Q: What does WC give for an atomically thin sheet of Mg<sub>2</sub>SeI<sub>2</sub>?
A: The valence band maximum below the vacuum level is 6.15 eV.

Task: estimate the LDA result for the (010) face of orthorhombic cesium metavanadate (space group Pbcm) (6.1 Å thick).
Answer: specific surface energy 0.35 J m⁻²

Task: estimate the r2SCAN result for triclinic CuLiMgSiSTe<sub>3</sub> (space group P1).
Answer: calculated E<sub>g</sub> 1.46 eV

Task: estimate the HSE06 result for the V<sub>Cu</sub>[0] defect (site 2 of 2) in monoclinic Cu<sub>3</sub>Pd<sub>2</sub> (space group C2/m) (30-atom supercell, Cu-rich conditions) (remark: doubtful: it includes the strain energy of another functional's geometry).
Answer: energy of formation 1.25 eV

Q: What does r2SCAN give for rhombohedral HgTl<sub>2</sub>GeBr<sub>6</sub> (space group R3)?
A: The calculated largest gap near E<sub>F</sub> is 0.791 eV and the calculated E<sub>gap</sub> (HOMO-LUMO) is 0.791 eV.

Q: What does GFN1-xTB (tight binding) give for monoclinic AlGa<sub>3</sub>P<sub>3</sub>As (space group Pm)?
A: The K<sub>0</sub> is 67 GPa.

Task: estimate the r2SCAN+D3(BJ) result for Hf substituting for Mo (site 2 of 2) in V5Mo3 (space group P4/mmm) (1 in 12).
Answer: energy of substitution 1.19 eV

Q: What does HSE06 give for the (11-20) face of rhombohedral Ga<sub>2</sub>Mg<sub>2</sub>Ca<sub>2</sub>Sr (space group R-3m) (12.1 Å thick)?
A: The calculated E<sub>g</sub> is 0.00 eV.

Q: What does PBEsol give for cubic IrMo<sub>3</sub> (space group Pm-3n)?
A: The V/N is 15.0 A^3/atom.

Q: What does PET-OMat-S (machine-learned potential) give for tetragonal Ru<sub>4</sub>CrTi<sub>3</sub> (space group P4/mmm)?
A: The softest optical mode frequency at q = 0 (negative if unstable) is 86.27 cm^-1.

Q: What does r2SCAN give for the (11-20) face of trigonal Al<sub>3</sub>AgNiPt (space group P3m1) (5.8 Å thick)?
A: The specific surface energy is 1.38 J m⁻².

Q: What does rVV10 give for rhombohedral CoTeBr (space group R3m) (remark: doubtful)?
A: The orientationally averaged effective hole mass (harmonic average) is 1.699 m0.

Q: What does r2SCAN+D3(BJ) give for the Sc<sub>Nb</sub> defect in 1T-niobium diselenide (dopant: Sc, 25%)?
A: The lattice parameter a is 3.575 Å, the unit-cell edge length c is 6.139 Å, the average distance from the dopant site to its 6 nearest neighbors is 2.643 Å and the change in cell volume per atom is 3.506 %.

Task: estimate the PBEsol+D3 result for the Se<sub>S</sub>[0] defect (site 3 of 4) in trigonal SnSSe (space group P3m1) (periodic cell with 36 atoms).
Answer: calculated largest gap near E<sub>F</sub> 0.505 eV and calculated E<sub>gap</sub> (HOMO-LUMO) 0.505 eV
Measurements on SnSSe (alloy, P-3m1) find a band gap of 1.59 eV (nanostructure, diffuse reflectance).

Q: What does r2SCAN give for the (11-20) face of rhombohedral Au<sub>3</sub>Ba<sub>2</sub> (space group R-3m) (11.9 Å thick)?
A: The specific surface energy is 0.61 J m⁻².

Q: What does HSE06 give for the (001) face of orthorhombic AlRhHf (space group Pnma) (11.2 Å thick)?
A: The calculated E<sub>g</sub> is 0.00 eV.

Q: What does mTASK give for an atomically thin sheet of MoWS<sub>3</sub>Se (remark: doubtful)?
A: The valence band maximum below the vacuum level is 5.86 eV.

Q: What does HSE06 give for the (010) surface of ScSbTe3 (space group Pnma) (6.3 Å film)?
A: The calculated E<sub>g</sub> is 0.88 eV.

Q: What does HSEsol give for Sc3BiN (space group R-3m)?
A: The density of states within about 0.4 eV of the Fermi energy is 0.669 states/eV per atom.

Q: What does r2SCAN+D3(BJ) give for triclinic Ta<sub>4</sub>PtSnS<sub>12</sub> (space group P-1)?
A: The V/N is 19.7 A^3/atom.

Task: estimate the vdW-DF3-opt2 result for CsCl-type H<sub>4</sub>NCl (space group P-43m).
Answer: K<sub>0</sub> 28 GPa
Experiment gives H4NCl (solid, Pm-3m) a bulk modulus of 17 GPa (single crystal, 250 K, single-crystal elastic constants).

Q: What does PBEsol give for the Cu<sub>Ag</sub>[0] defect in orthorhombic Cu<sub>4</sub>AgTi<sub>3</sub> (space group Pmm2) (periodic cell with 32 atoms)?
A: The density of states within about 0.4 eV of the Fermi energy is 0.810 states/eV per atom.

Q: What does vdW-DF2 give for the Se<sub>Te</sub> defect (4-fold site) in pyrite-type Ir<sub>3</sub>Te<sub>8</sub> (space group R-3) (1/32 substitution) (remark: doubtful: it includes the strain energy of another functional's geometry)?
A: The energy of substitution is 0.10 eV.

Task: estimate the HISS result for the (100) face of tetragonal ordered W<sub>0.8</sub>Mo<sub>0.2</sub> (space group I4/m) (10.6 Å thick).
Answer: calculated E<sub>g</sub> 0.00 eV